First-principles data

α-Sr by r²SCAN → total magnetic moment per atom 0.0 μB per atom
In2AsP (P-4m2) by the Bethe-Salpeter equation for an X-ray absorption spectrum (on r2SCAN's bands) → σ_abs at the first P K-edge XAS peak (BSE) 0.28 Mb
Ag2BeSnSe4 (I-4, no. 82) by r2SCAN+rVV10 → volume per atom 24 Å^3/atom
Ta2Se (P4/nmm, no. 129) by anisotropic Eliashberg theory in PBEsol → superconducting transition temperature from anisotropic Eliashberg theory 6.8 K; vs expt.: superconducting temperature = 3.8 K (by susceptibility, resistivity and heat capacity, on a polycrystal)
Ni5Ge (Cmmm, no. 65) by r²SCAN → enthalpy of formation -0.1 eV/atom
Ru3Ge7 (211) surface (Im-3m, no. 229) by r²SCAN → work function Φ 4.6 eV
Y3GaO6 (Cmc21) by r²SCAN → static εr 14
D019 Ti3In (P63/mmc) by PBEsol → enthalpy of formation -0.2 eV/atom